Pd2Au3Ag (C2/m), biaxial ε∥ = +0.5%, (001) plane by vdW-DF2 -> volume 19.6 Å³ per atom
WMoSe2Te2 (P3m1), ε_[1-100] = -0.8%, uniaxial by PBE+D3(BJ) -> volume 21.8 Å³ per atom
Pt2Cu3 (P-3m1) by r2SCAN meta-GGA -> volume 15.0 Å³ per atom
germanium(II) sulfide (P6_3mc) by vdW-DF-C09 -> volume 24.9 Å³ per atom [experimental value: GeS (Pnma): volume = 20.54 Å³/atom (diffraction)]
HfZr3Se8 (P-4m2) by r2SCAN meta-GGA -> volume 24.0 Å³ per atom
Cs3RbLi2In2F12 (R3m) by r2SCAN meta-GGA -> volume 16.5 Å³ per atom
ZrWC2 (P-6m2), -1% biaxial strain in the (0001) plane by DFT (PBE) -> volume 11.5 Å³ per atom
Li4BaMgSi2 (Pmm2), -3.6% biaxial strain in the (100) plane by MACE-MPA-0 (machine-learned potential) (remark: doubtful: it relaxed to a cell whose proportions differ from the given one's by over 8%) -> volume 19.8 Å³ per atom